* Ta3Pt4C (Cmcm): r2SCAN meta-GGA (remark: the magnetic order is undecided) magnetic moment 0.02 μB per atom
* FrDy2AlO5 (Pnma): r2SCAN meta-GGA heat of formation -3.20 eV atom⁻¹
* In3CrO6 (R-3): r2SCAN+DMFT at 600 K relative spectral weight of the magnetic ions at the poorer edge of that gap 1 %
* BiCo₂Pd (P4/nmm, #129): r2SCAN+rVV10 (remark: the magnetic order is undecided) magnetic moment 0.00 μB per atom
* Ta2NbN5 (Cmcm): r2SCAN meta-GGA mass density 8.51 g/cm3, decomposition energy ΔEd (compound minus competing phases) 3 meV per atom, cohesion energy 6.99 eV atom⁻¹
* N₅ScTi₃ (P3m1, #156): r2SCAN meta-GGA mass density 4.43 g/cm3, decomposition energy ΔEd (compound minus competing phases) 55 meV per atom, cohesion energy 6.43 eV atom⁻¹, total DOS at the Fermi energy 0.29 per eV per atom
* Mo₂O₅Sn (P1̄, #2): r2SCAN+rVV10 mass density 5.76 g/cm3, decomposition energy ΔEd (compound minus competing phases) 90 meV per atom, cohesion energy 5.61 eV atom⁻¹
* Al₄LaSi₃ (C2/m, #12): r2SCAN meta-GGA V/N 20.7 Å³ per atom
* Fe₂S₇Zr (Pmn2₁, #31): r2SCAN+rVV10 theoretical smallest direct band-gap energy Eg,dir 0.18 eV
* BSc₄ (I4/mmm, #139): r2SCAN meta-GGA largest local moment 0.11 μ_B, saturation magnetization 0.10 T, absolute value of the spin polarization at EF 68 %, E(lowest non-FM order) − E(FM) 7 meV per magnetic atom
* BiCl₈Ta (Pnma, #62), (011) slab: r2SCAN+rVV10 surface energy 0.14 J m-2
* AsCa₂MnO₆ (Cc, #9): r2SCAN meta-GGA V/N 10.9 Å³ per atom
* MgMn₂Ti₄ (R3̄m, #166), (011̄5) slab: r2SCAN meta-GGA surface energy 1.67 J m-2
* Ta4V13W2CrB16 (I4/m): r2SCAN meta-GGA heat of formation -0.73 eV atom⁻¹
* LaMoO3 (Pnma): HSE06 hybrid DFT largest local moment 1.55 μ_B, saturation magnetization 0.00 T, E(lowest non-FM order) − E(FM) -168 meV per magnetic atom
* BiIrO₃ (C2/c, #15), non-spin-polarized: r2SCAN+rVV10 V/N 13.6 Å³ per atom
* GeN₄Zr₂ (Cmce, #64): r2SCAN meta-GGA magnetic moment 0.00 μB per atom
* Pd3Se4 (Fd-3m), (311) surface: r2SCAN meta-GGA surface energy 0.63 J m-2
* P₂S₆Ti (Fdd2, #43): r2SCANh magnetic moment 0.00 μB per atom
* Mo₅P₃ (P2₁/m, #11): r2SCAN+rVV10 heat of formation -0.35 eV atom⁻¹
* CrSe₂ (P3̄m1, #164), double counting: fixed, kelvin: 600: PBEsol+DMFT at 600 K with a fixed double counting, paramagnetic gap in the paramagnetic DMFT spectral function 0.0 eV, largest PM-state long-lived site magnetic moment along one axis calculated with DMFT 2.70 μ_B, largest equal-time local moment along one axis in DMFT 3.11 μ_B; vs observed: CrSe2 (1H (trigonal prismatic) monolayer, P63/mmc): band gap 0.75 eV (monolayer, film, nanostructure, scanning tunneling spectroscopy)
* Bi₆IrO₁₂ (R3̄, #148): r2SCAN meta-GGA heat of formation -1.18 eV atom⁻¹
* AlCuMgTe₃ (Cc, #9): r2SCAN+rVV10 theoretical smallest direct band-gap energy Eg,dir 1.96 eV
* ClK₁₅O₂₄Zr₈ (P1, #1), start: r²SCAN: derived from DFT (r2SCAN) energy gap Eg of the r²SCAN calculation used as input to G₀W₀ 2.74 eV